{"formula": "YAG (yttrium aluminum garnet)", "sg": "Ia3̄d", "experiment": "refractive index = 1.818 (garnet, single crystal, at 1064.2 nm)", "xc": "B3LYP", "remark": "of the electrons alone, at long wavelengths", "refractive index": 1.81, "birefringence": 0.000}
{"formula": "cubic strontium titanium oxide", "sg": "Pm3̄m", "experiment": "refractive index = 2.4028 (at 600 nm); SrTiO3 (phase not stated): size of the birefringence = 0.0024 (single crystal, fully 18O-substituted, approximate low-temperature maximum, under 1.40 kV/cm along [110], rotating analyzer)", "xc": "HSEsol", "remark": "of the electrons alone, at long wavelengths", "refractive index": 2.26, "birefringence": 0.000}
{"formula": "chalcocyanite (copper sulphate)", "experiment": "refractive index = 1.733 (at 589 nm, 298 K)", "xc": "BLYP", "remark": "of the electrons alone, at long wavelengths", "refractive index": 2.65, "birefringence": 0.546}
{"formula": "wulfenite (PbMoO4)", "sg": "I41/a", "experiment": "refractive index = 2.26 (at 633 nm), size of the birefringence = 0.122 (wulfenite, at 589 nm)", "xc": "BLYP", "remark": "of the electrons alone, at long wavelengths", "refractive index": 2.20, "birefringence": 0.0874}
{"formula": "GdScO3", "sg": "Pnma", "experiment": "GdScO3 (Pnma): refractive index = 2.17 (film, ellipsometry at 400 nm)", "xc": "BLYP", "remark": "of the electrons alone, at long wavelengths", "refractive index": 2.21, "birefringence": 0.0600}
{"formula": "cubic cobalt monoxide", "sg": "Fm3̄m", "case": "geometry optimized at the r²SCAN+U level", "experiment": "refractive index = 2.33 (B1, at 589 nm)", "xc": "r²SCAN+U with independent particles and r²SCAN+U's gap, at 589 nm", "refractive index": 2.38, "birefringence": 0.0394}
{"formula": "Ba₃V₄O₁₃", "sg": "C2/c", "xc": "revPBE", "remark": "it relaxed far from the starting structure; of the electrons alone, at long wavelengths", "refractive index": 1.82, "birefringence": 0.0416}
{"formula": "samarium scandium oxide", "sg": "Pnma", "experiment": "SmScO3 (Pnma): refractive index = 2.07 (film, ellipsometry at 400 nm)", "xc": "r²SCAN+D3", "remark": "of the electrons alone, at long wavelengths", "refractive index": 2.12, "birefringence": 0.0570}
{"formula": "rock salt strontium monoselenide", "sg": "Fm3̄m", "case": "r2SCAN-D4 optimized structure", "experiment": "refractive index = 2.22 (at 589 nm)", "xc": "DFT (r2SCAN)", "remark": "of the electrons alone, at long wavelengths", "refractive index": 2.17, "birefringence": 0.000}
{"formula": "Ca4GdO(BO3)3", "sg": "Cm", "case": "on the r2SCAN+rVV10 structure", "experiment": "size of the birefringence = 0.033 (single crystal, at 1064 nm)", "xc": "hybrid DFT (HSE06)", "remark": "on the structure from r²SCAN+rVV10, of the electrons alone, at long wavelengths", "refractive index": 1.71, "birefringence": 0.0351}
{"formula": "lithium magnesium orthophosphate", "sg": "Pnma", "xc": "DFT-LDA", "remark": "of the electrons alone, at long wavelengths", "refractive index": 1.66, "birefringence": 0.0219}
{"formula": "rhombohedral B4C", "sg": "R-3m", "experiment": "refractive index = 3.231 (trigonal, at 589 nm)", "xc": "HSEsol", "remark": "of the electrons alone, at long wavelengths", "refractive index": 2.70, "birefringence": 0.250}
{"formula": "dipotassium trimolybdate", "sg": "C2/c", "xc": "r²SCAN+D3", "remark": "of the electrons alone, at long wavelengths", "refractive index": 1.80, "birefringence": 0.0874}
{"formula": "X2-yttrium monosilicate", "experiment": "refractive index = 1.8 (at 420 nm, at emission peak wavelength)", "xc": "r²SCANh", "remark": "of the electrons alone, at long wavelengths", "refractive index": 1.79, "birefringence": 0.0243}
{"formula": "rock-salt SrS", "sg": "Fm-3m", "experiment": "refractive index = 2.107 (at 589 nm, tabulated sodium D-line value)", "xc": "revPBE+D3", "remark": "of the electrons alone, at long wavelengths", "refractive index": 2.15, "birefringence": 0.000}
{"formula": "Be₂(BO₃)(OH)", "sg": "Pbca", "experiment": "refractive index = 1.59 (hambergite, at 589 nm, mean refractive index), size of the birefringence = 0.072 (hambergite, single crystal, at 589 nm)", "xc": "HSEsol", "remark": "of the electrons alone, at long wavelengths", "refractive index": 1.59, "birefringence": 0.0738}
{"formula": "Ag2MoO4", "sg": "Fd-3m", "case": "on the r2SCAN+rVV10 structure", "xc": "DFT (r2SCAN)", "remark": "of the electrons alone, at long wavelengths", "refractive index": 2.22, "birefringence": 0.000}
{"formula": "1:2 ordered perovskite barium magnesium niobium oxide", "xc": "PBE+D3", "remark": "of the electrons alone, at long wavelengths", "refractive index": 2.20, "birefringence": 0.0378}
{"formula": "CsCl-type CsBr", "sg": "Pm-3m", "case": "on the r2SCAN+rVV10 structure", "experiment": "refractive index = 1.667 (at 5000 nm)", "xc": "r²SCAN+rVV10 with independent particles and HSE06's gap, at long wavelengths", "refractive index": 1.75, "birefringence": 0.000}
{"formula": "ferrous bromide", "sg": "P3̄m1", "case": "r2SCAN+U+rVV10 relaxed structure", "xc": "hybrid DFT (HSE06)", "remark": "on the structure from r²SCAN+U+rVV10, of the electrons alone, at long wavelengths", "refractive index": 1.98, "birefringence": 0.225}
{"formula": "Ca2InNbO6", "sg": "P21/c", "xc": "DFT-LDA", "remark": "of the electrons alone, at long wavelengths", "refractive index": 2.19, "birefringence": 0.0357}
{"formula": "chalcopyrite AgInSe2", "sg": "I-42d", "case": "on the r2SCAN+rVV10 structure", "experiment": "refractive index = 2.62 (chalcopyrite, at 10600 nm), size of the birefringence = 0.003 (ne > no)", "xc": "r²SCAN+rVV10 with independent particles and r²SCAN+rVV10's gap", "remark": "at long wavelengths", "refractive index": 2.98, "birefringence": 0.0313}
{"formula": "β-cadmium diphosphide", "case": "at the r2SCAN geometry", "experiment": "refractive index = 3.422 (single crystal, at 632.8 nm, in the basal plane, 293 K)", "xc": "r²SCAN with independent particles and HSE06's gap, at 589 nm", "refractive index": 3.29, "birefringence": 0.0977}
{"formula": "(NH₄)₆Sb₄(SO₄)₃F₁₂", "sg": "P3", "case": "HSE06+D3-optimized structure", "xc": "hybrid DFT (HSE06)", "remark": "of the electrons alone, at long wavelengths", "refractive index": 1.56, "birefringence": 0.00888}
{"formula": "cubic cadmium thioindate", "experiment": "refractive index = 2.55", "xc": "DFT (r2SCAN)", "remark": "of the electrons alone, at long wavelengths", "refractive index": 2.52, "birefringence": 0.000}
{"formula": "BiSbTeSe₂", "sg": "R3m", "xc": "DFT (r2SCAN)", "remark": "of the electrons alone, at long wavelengths", "refractive index": 4.29, "birefringence": 1.37}
{"formula": "table salt", "case": "at the r2SCAN geometry", "experiment": "refractive index = 1.544 (halite, cubic, at 589 nm)", "xc": "hybrid DFT (HSE06)", "remark": "on the structure from r²SCAN, of the electrons alone, at long wavelengths", "refractive index": 1.55, "birefringence": 0.000}
{"formula": "zincospiroffite (Zn₂Te₃O₈)", "xc": "DFT-LDA", "remark": "of the electrons alone, at long wavelengths", "refractive index": 2.16, "birefringence": 0.263}
{"formula": "wurtzite zinc(II) sulfide", "sg": "P6₃mc", "experiment": "ZnS (F-43m): refractive index = 2.37 (at 589 nm); ZnS (wurtzite, P63mc): size of the birefringence = 0.02", "xc": "DFT (r2SCAN)", "remark": "of the electrons alone, at long wavelengths", "refractive index": 2.30, "birefringence": 0.0305}
{"formula": "barium nickel tantalate", "sg": "P3̄m1", "xc": "RPBE", "remark": "of the electrons alone, at long wavelengths", "refractive index": 2.30, "birefringence": 0.0111}
{"formula": "orthorhombic calcium metatantalate", "xc": "BLYP", "remark": "of the electrons alone, at long wavelengths", "refractive index": 2.20, "birefringence": 0.213}
{"formula": "cubic lead difluoride", "case": "at the r2SCAN geometry", "experiment": "refractive index = 1.818 (cubic, single crystal, at 400 nm)", "xc": "r²SCAN with independent particles and r²SCAN's gap, at 589 nm", "refractive index": 1.90, "birefringence": 0.000}